Computed values

[r²SCAN] AlLuY2O6 [R-3, rhombohedral]: density = 6.538 g/cm³, mean distance to the nearest neighbour = 2.011 Å, lattice constant a = 5.603 Å, lattice constant c = 13.33 Å, mean distance from the Y site to its 3 nearest neighbours = 2.231 Å
[r²SCAN] Sn6Cu3Ni2Co [R-3, rhombohedral]: density = 8.457 g/cm³, mean distance to the nearest neighbour = 2.549 Å, lattice constant a = 6.960 Å, lattice constant c = 15.15 Å, mean distance from Ni to its 8 nearest neighbours = 2.586 Å, mean distance from Co to its 8 nearest neighbours = 2.567 Å
[r²SCAN] InHg2AgSe2S2 [Fmm2, orthorhombic]: density = 6.507 g/cm³, mean distance to the nearest neighbour = 2.550 Å, lattice constant a = 8.520 Å, lattice constant b = 8.535 Å, lattice constant c = 11.88 Å, mean distance from S to its 4 nearest neighbours = 2.551 Å
[r²SCAN] Cs2NaLiSe2 [P-4m2]: density = 3.965 g/cm³, mean distance to the nearest neighbour = 3.120 Å, mean distance from Na to its 4 nearest neighbours = 2.840 Å, mean distance from Li to its 4 nearest neighbours = 2.840 Å
[r²SCAN] TiScMg [I4mm, tetragonal]: density = 3.061 g/cm³, mean distance to the nearest neighbour = 2.996 Å, lattice constant a = 3.131 Å, lattice constant c = 12.96 Å, mean distance from the Ti site to its 12 nearest neighbours = 3.052 Å
[r²SCAN] SbGa3P4 [P3m1, trigonal]: density = 4.154 g/cm³, mean distance to the nearest neighbour = 2.391 Å, lattice constant a = 3.855 Å, lattice constant c = 14.13 Å, mean distance from the Sb site to its 4 nearest neighbours = 2.770 Å
[r²SCAN] PtVO4 [I4_1md, tetragonal] (remark: not the ground state): density = 8.297 g/cm³, mean distance to the nearest neighbour = 1.928 Å, lattice constant a = 6.368 Å, lattice constant c = 6.120 Å, mean distance from the V site to its 6 nearest neighbours = 1.929 Å
[r²SCAN] Ca2AsSb2 [Immm, orthorhombic]: density = 4.858 g/cm³, mean distance to the nearest neighbour = 3.002 Å, lattice constant a = 3.860 Å, lattice constant b = 7.886 Å, lattice constant c = 8.953 Å, mean distance from the As site to its 8 nearest neighbours = 3.008 Å
[r²SCAN] InAl3BN5 [R3m]: density = 4.368 g/cm³, mean distance to the nearest neighbour = 1.811 Å, lattice constant a = 3.089 Å, lattice constant c = 38.17 Å, mean distance from the N site to its first shell of neighbours = 1.905 Å
[GGA-PBEsol] Sn2PdAg5Mg4 [Cm, monoclinic]: density = 7.526 g/cm³, mean distance to the nearest neighbour = 2.808 Å, lattice constant a = 14.06 Å, lattice constant b = 4.650 Å, lattice constant c = 8.067 Å, β of the conventional cell = 124.9 °
[r²SCAN] Ir2Rh [I4/mmm, tetragonal]: density = 19.20 g/cm³, mean distance to the nearest neighbour = 2.691 Å, lattice constant a = 2.707 Å, lattice constant c = 11.50 Å, mean distance from the Ir site to its 12 nearest neighbours = 2.704 Å
[r²SCAN] CGe2Pb5 [I-42m]: density = 8.214 g/cm³, mean distance to the nearest neighbour = 2.525 Å, lattice constant a = 6.331 Å, lattice constant c = 12.04 Å, mean distance from Pb to its nearest neighbour = 2.466 Å
[r²SCAN] CrW3 [Pm-3n, cubic]: density = 16.68 g/cm³, mean distance to the nearest neighbour = 2.540 Å, lattice constant a = 4.935 Å, mean distance from the W site to its 14 nearest neighbours = 2.868 Å
[r²SCAN] Bi2Zn2SrBa3Sb2 [Pm, monoclinic]: density = 5.899 g/cm³, mean distance to the nearest neighbour = 3.025 Å, lattice constant a = 8.582 Å, lattice constant b = 4.693 Å, lattice constant c = 9.029 Å, β of the conventional cell = 90.45 °
[r²SCAN] CaBrF [F-43m, cubic]: density = 3.442 g/cm³, mean distance to the nearest neighbour = 2.792 Å, mean distance from F to its 4 nearest neighbours = 2.792 Å, mean distance from Br to its 4 nearest neighbours = 2.792 Å
[r²SCAN] SnIn2O5 [Cmcm, orthorhombic]: density = 6.286 g/cm³, mean distance to the nearest neighbour = 2.066 Å, lattice constant a = 4.019 Å, lattice constant b = 10.73 Å, lattice constant c = 10.50 Å, mean distance from the Sn site to its 6 nearest neighbours = 2.081 Å
[r²SCAN] Sn2GeSiAs4 [I-42m, tetragonal]: density = 5.173 g/cm³, mean distance to the nearest neighbour = 2.510 Å, lattice constant a = 6.598 Å, lattice constant c = 9.405 Å, mean distance from the Sn site to its 4 nearest neighbours = 2.711 Å
[GGA-PBEsol] Al4Nb7Mo [I4/mmm]: density = 7.107 g/cm³, mean distance to the nearest neighbour = 2.792 Å, lattice constant a = 4.797 Å, lattice constant c = 17.34 Å, mean distance from the Al site to its 8 nearest neighbours = 2.788 Å
[r²SCAN+rVV10] Mo2W2Te5SSe2 [Pm, monoclinic]: density = 8.159 g/cm³, mean distance to the nearest neighbour = 2.581 Å, lattice constant a = 5.941 Å, lattice constant b = 3.435 Å, lattice constant c = 13.98 Å, β of the conventional cell = 98.09 °
[r²SCAN] Cs2Na2OI2 [I4/mmm]: density = 3.916 g/cm³, mean distance to the nearest neighbour = 2.875 Å, lattice constant a = 5.174 Å, lattice constant c = 18.43 Å, mean distance from Na to its 2 nearest neighbours = 2.587 Å
[r²SCAN] Rb4CsH5 [R-3m]: density = 2.838 g/cm³, mean distance to the nearest neighbour = 3.026 Å, lattice constant a = 4.292 Å, lattice constant c = 52.79 Å, mean distance from the Cs site to its 6 nearest neighbours = 3.140 Å
[r²SCAN] InPd [P6/mmm, hexagonal]: density = 9.044 g/cm³, mean distance to the nearest neighbour = 2.769 Å, lattice constant a = 5.607 Å, lattice constant c = 4.476 Å, mean distance from the Pd site to its 10 nearest neighbours = 2.787 Å
[r²SCAN] Al2GaSbAs2 [Imm2, orthorhombic]: density = 4.406 g/cm³, mean distance to the nearest neighbour = 2.489 Å, lattice constant a = 4.126 Å, lattice constant b = 12.39 Å, lattice constant c = 5.832 Å, mean distance from the Sb site to its 4 nearest neighbours = 2.637 Å
[HSE] tetragonal scheelite NbLuO4: density = 7.661 g/cm³, mean distance to the nearest neighbour = 1.936 Å, lattice constant a = 5.145 Å, lattice constant c = 10.87 Å, mean distance from Lu to its 8 nearest neighbours = 2.327 Å
[HSE] vacancy-ordered double perovskite Cs2TeI6: density = 4.460 g/cm³, mean distance to the nearest neighbour = 3.222 Å, lattice constant a = 11.98 Å, mean distance from the I site to its first shell of neighbours = 2.932 Å [lab value: density 4.83 g/cm³ (K2PtCl6 type, calculated from X-ray cell, X-ray powder diffraction), a = 11.709 Å (300 K, time-of-flight neutron powder diffraction)]
[HSE] KNaOsO4 [I-4]: density = 3.741 g/cm³, mean distance to the nearest neighbour = 1.997 Å, lattice constant a = 6.080 Å, lattice constant c = 7.596 Å, mean distance from the K site to its 8 nearest neighbours = 2.987 Å
[HSE] ZnCsSb [P-6m2, hexagonal]: density = 4.792 g/cm³, mean distance to the nearest neighbour = 3.111 Å, lattice constant a = 4.591 Å, lattice constant c = 6.075 Å, mean distance from the Cs site to its 12 nearest neighbours = 4.032 Å
[r²SCAN] InZr4O2Se [P-6m2, hexagonal]: density = 7.271 g/cm³, mean distance to the nearest neighbour = 2.451 Å, lattice constant a = 3.420 Å, lattice constant c = 13.32 Å, mean distance from the O site to its 6 nearest neighbours = 2.292 Å
[HSE] Ga2PSb [Pmc21]: density = 4.984 g/cm³, mean distance to the nearest neighbour = 2.444 Å, lattice constant a = 4.085 Å, lattice constant b = 7.082 Å, lattice constant c = 6.730 Å, mean distance from the Ga site to its 4 nearest neighbours = 2.514 Å
[GGA-PBEsol] ZnSiAs2 [R3m, rhombohedral]: density = 4.684 g/cm³, mean distance to the nearest neighbour = 2.358 Å, lattice constant a = 3.947 Å, lattice constant c = 19.18 Å, mean distance from the Si site to its 4 nearest neighbours = 2.433 Å [lab value: ZnSiAs2 (chalcopyrite, I-42d): density 4.7 g/cm³]
[r²SCAN] Cr4La2Si3GeC2 [I4mm, tetragonal]: density = 6.078 g/cm³, mean distance to the nearest neighbour = 2.312 Å, lattice constant a = 5.698 Å, lattice constant c = 11.22 Å, mean distance from Si to its 14 nearest neighbours = 2.936 Å, mean distance from Ge to its 14 nearest neighbours = 2.958 Å
[HSE] GaIn2Cd3P3Se3 [Cm, monoclinic]: density = 5.119 g/cm³, mean distance to the nearest neighbour = 2.509 Å, lattice constant a = 7.207 Å, lattice constant b = 12.49 Å, lattice constant c = 7.367 Å, β of the conventional cell = 109.0 °